Simulation summary

GeSiO4 (Cc) (-1% biaxial strain in the (100) plane) was studied in revTPSS, where its energy relative to the unstrained cell equals 0.606 meV/atom and its mean in-plane stress, positive in tension equals -0.288 GPa.
Within rev-vdW-DF2, Bi2FeAlO6 (Pmm2, no. 25) (remark: not the ground state) is found to have an energy of formation of -1.81 eV/atom.
Cs2LiBiBr6 (Fm-3m, no. 225) was studied in DFT-PBEsol, where its mean electronic relative permittivity equals 4.001, its long-wavelength refractive index (mean over directions) equals 2.000 and its birefringence (extraordinary less ordinary index) equals 0.000.
TlFe5O8 (C2/m, no. 12) was studied in PBE+U, where its lattice constant a equals 10.69 Å, its lattice constant b equals 6.093 Å, its lattice constant c equals 6.249 Å and its β of the conventional cell equals 123.5 °.
Within PBE+D3(BJ), InSbSTe2 (R3m, no. 160) (on the lattice of BiSbSTe2) is found to have a mean distance to the nearest neighbour of 2.887 Å and a mean distance from the In site to its 3 nearest neighbours of 2.680 Å.
Within MACE-MPA-0 (machine-learned potential), Nb5Co11 (P4mm, no. 99) is found to have an energy of formation of -0.06 eV/atom.
K2NiF4-type Sr2RuO4 was studied in DFT-PBE, where its energy of formation equals -2.11 eV/atom.
Within DFT-PBEsol, BP (P-6m2, no. 187) is found to have a density of states within about 0.2 eV of the Fermi level of 0.298 states/eV per atom, a mean Fermi velocity of 15.19 10⁵ m/s and an energy relative to the wurtzite structure of 1213 meV/atom.
CoNi3Ge2Si2 (Pm) was studied in optB88-vdW, where its calculated band gap equals 0.00 eV.
Within DFT-PBE, HfSi3C4 (P3m1) (at 3 GPa) is found to have a mean electron mass of 0.45 m_e.
Ba2ScTaO6 (P4/mmm, no. 123) was studied in MACE-MPA-0 (machine-learned potential) (remark: without LO-TO splitting), where its top optical phonon equals 732 cm-1.
Within DFT-HSE06, PbTiO2S (P4mm, no. 99) (at 10 GPa) is found to have a calculated band gap of 1.18 eV.
Within DFT-PBE, BaCuZrO4 (I4mm, no. 107) (at 8 GPa) is found to have a volume of 13.1 Å³/atom.
Within DFT-PBE, Mo5Ge3 (I4/mcm, no. 140) (-0.8% biaxial strain in the (001) plane) is found to have a lattice constant a of 9.813 Å, a lattice constant c of 5.026 Å, a density of 9.575 g/cm³, a mean distance to the nearest neighbour of 2.562 Å, a shortest distance from Ge to its first shell of neighbours of 2.513 Å and a longest distance from Ge to its first shell of neighbours of 2.851 Å. As measured, unstrained Mo5Ge3 (W5Si3 type, I4/mcm) has a = 9.837, c = 4.973 Å.
MnPd2 (Pnma, no. 62) (+0.5% uniaxial strain along [001]) was studied in CHGNet 0.3.0 (machine-learned potential) (remark: doubtful: it relaxed to a cell whose proportions differ from the given one's by over 8%), where its energy relative to the unstrained cell equals 0.058 meV/atom and its uniaxial stress, positive in tension equals 0.204 GPa.
Within DFT (LDA), galena (PbS) (Fm-3m, no. 225) is found to have a shear modulus (Hill average) of 34.45 GPa, a Young's modulus (Hill average) of 87.63 GPa, an elastic constant C11 of 163.5 GPa, an elastic constant C12 of 14.20 GPa, an elastic constant C44 of 19.31 GPa and a Poisson's ratio (Hill average) of 0.272. Experiment gives it a shear modulus of 31.9 GPa (galena, 298 K, isotropic average), a Young's modulus of 71.5 GPa (galena), a C11 of 127 GPa (galena, single crystal, 298 K), a C12 of 29.8 GPa (galena, single crystal, 298 K), a C44 of 25 GPa (single crystal) and a Poisson's ratio of 0.27 (295 K, Voigt-Reuss-Hill average of measured elastic constants).
Ti2MoRu (P4/mmm) was studied in MACE-MPA-0 (machine-learned potential), where its energy of formation equals -0.43 eV/atom.
Within DFT-PBEsol, ordered Hf0.5Zr0.5SiS4 (I-4m2, no. 119) is found to have a volume of 20.6 Å³/atom.
Within MACE-MPA-0 (machine-learned potential), ordered In0.5Ga0.5As0.5Sb0.5 (P222_1, no. 17) (remark: without LO-TO splitting) is found to have a top optical phonon of 213 cm-1.
Ba2SnTaO6 (P4/mmm, no. 123) was studied in LAK (remark: doubtful: it includes the strain energy of another functional's geometry), where its energy of formation equals -2.87 eV/atom.
Within DFT-PBEsol, ScMn6Ge6 (P6/mmm) is found to have a density of states within about 0.4 eV of the Fermi level of 0.559 states/eV per atom, a spin polarisation near the Fermi level of 7.41 % and a largest spin moment on one atom of 2.054 μB. As measured, it has an ordered moment of 2.12 μB (for Mn, 1.5 K, neutron powder diffraction).
Within DFT-r2SCAN, Cr2AlB2 MAB phase (remark: doubtful: it includes the strain energy of another functional's geometry) is found to have an energy of formation of -0.38 eV/atom.
Within revPBE, ordered Sn0.5Si0.5O2 (Cmmm, no. 65) (remark: without LO-TO splitting) is found to have a top optical phonon of 787 cm-1.
Within PET-OMAD-S (machine-learned potential), ordered Mg0.5Cd0.25Zn0.25S (P4mm, no. 99) (at 4.5 GPa) is found to have a volume of 16.8 Å³/atom.
Within PBE+U, Cr2Sb2Ga2O9 (Pbam, no. 55) is found to have an energy of formation of -2.14 eV/atom.
Within DFT-PBEsol, EuZn2Ge2 (P4/nmm, no. 129) (+4.5% biaxial strain in the (110) plane) is found to have a net moment of 1.38 μB/atom. In experiments on unstrained EuZn2Ge2 (I4/mmm), the saturation moment per atom is 1.32 μB (powder, in a saturating field, 2 K, magnetization at 5.5 T).
TiSe2O6 (P2_1/c, no. 14) (-3% biaxial strain in the (100) plane) was studied in HSE03, where its calculated smallest direct gap equals 3.704 eV.
Within r2SCAN+D3(BJ), InBi (P4/nmm, no. 129) is found to have a density of states within about 0.2 eV of the Fermi level of 0.257 states/eV per atom and a mean Fermi velocity of 6.898 10⁵ m/s.
ordered Sn0.25Si0.75 (P3m1, no. 156) was studied in GFN1-xTB (tight binding), where its shear modulus (Hill average) equals 31.38 GPa, its Young's modulus (Hill average) equals 82.48 GPa, its elastic constant C11 equals 117.5 GPa, its elastic constant C12 equals 51.01 GPa, its elastic constant C13 equals 44.92 GPa and its elastic constant C33 equals 152.2 GPa.
TiVC2 (R-3m) (+2% biaxial strain in the (11-20) plane) was studied in GFN1-xTB (tight binding), where its energy relative to the unstrained cell equals 9.601 meV/atom and its mean in-plane stress, positive in tension equals 8.132 GPa.
Within DFT (LDA), Sn3SO6 (P21/m) is found to have a volume of 14.6 Å³/atom.
Within PET-MAD-S 1.6 (machine-learned potential), Al2S3 (R-3c, no. 167) (-3% biaxial strain in the (0001) plane) (remark: without LO-TO splitting) is found to have a top optical phonon of 449 cm-1.